First-principles data

| Crystal | Symmetry | Case | Method | Remark | Result | measured |
|---|---|---|---|---|---|---|
| TiSi<sub>3</sub>O<sub>8</sub> | C2/m, no. 12 | - | r2SCAN meta-GGA | - | hole mass (harmonic mean over directions) 1.444 m_e | - |
| NbZrN<sub>2</sub> | P4/mmm, no. 123 | - | rev-vdW-DF2 | - | volume 11.3 Å³/atom | - |
| ZnY6SiN8 | Pm | - | DFT (PBEsol) | doubtful | hole mass (harmonic mean over directions) 0.615 m_e | - |
| BaCaTi<sub>2</sub>O<sub>6</sub> | P4/mmm, no. 123 | - | DFT (PBE) | - | volume 12.3 Å³/atom | - |
| w-BN | P63mc | - | r2SCAN meta-GGA | doubtful: it includes the strain energy of another functional's geometry | energy of formation -1.30 eV/atom | formation enthalpy -263.2 kJ/mol (powder, 298.15 K, fluorine bomb calorimetry) |
| HfSnS<sub>4</sub> | Cmmm, no. 65 | -2.4% biaxial (001) strain at constant perpendicular cell length | r2SCAN meta-GGA | - | density of states within about 0.2 eV of the Fermi level 0.036 states/eV per atom; energy relative to the unstrained cell 16.18 meV/atom; mean in-plane stress, positive in tension -4.939 GPa | - |
| TiMo2ReS8 | Pmm2 | -0.5% biaxial strain in the (010) plane | DFT-LDA | - | density of states within about 0.4 eV of the Fermi level 0.452 states/eV per atom | - |
| NbP | P-6m2 | -1.5% biaxial strain in the (10-10) plane | r2SCAN meta-GGA | - | lowest optical phonon at the zone centre (negative if imaginary) 332.7 cm⁻¹ | - |
| WO<sub>2</sub> | P6<sub>3</sub>/mmc, no. 194 | - | DFT-LDA | - | mean electron mass 0.57 m_e | - |
| orthorhombic Mg4SSeTe2 | Pmm2 | - | PET-OMAD-S (machine-learned potential) | - | volume 28.5 Å³/atom | - |
| TaSiC<sub>2</sub> | P6<sub>3</sub>mc, no. 186 | +3.6% biaxial (0001) strain at constant perpendicular cell length | SevenNet-0 (machine-learned potential) | doubtful: it relaxed to a cell whose proportions differ from the given one's by over 8% | energy relative to the unstrained cell 38.45 meV/atom; mean in-plane stress, positive in tension 13.38 GPa | - |
| MgCoO<sub>2</sub> | R-3m, no. 166 | - | MACE-MPA-0 (machine-learned potential) | - | volume 9.9 Å³/atom | - |
| ScInAl2N4 | P2/m | +3.6% shear strain between [001] and [010] | DFT-LDA | - | calculated smallest direct gap 1.834 eV | - |
| hcp Mg | P63/mmc | -3.6% biaxial strain in the (11-20) plane | rVV10 | - | lowest optical phonon at the zone centre (negative if imaginary) 123.6 cm⁻¹ | - |
| CoSi | Pmmn, no. 59 | - | HSE06 hybrid DFT | - | net moment 0.39 μB/atom | - |
| HfWO<sub>4</sub> | Pmn2<sub>1</sub>, no. 31 | +2.4% (001) biaxial strain | DFT (PBE) | - | lattice constant a 3.108 Å; lattice constant b 10.05 Å; lattice constant c 4.753 Å; density 9.533 g/cm³; mean distance to the nearest neighbour 2.032 Å; shortest distance from Hf to its first shell of neighbours 2.067 Å | - |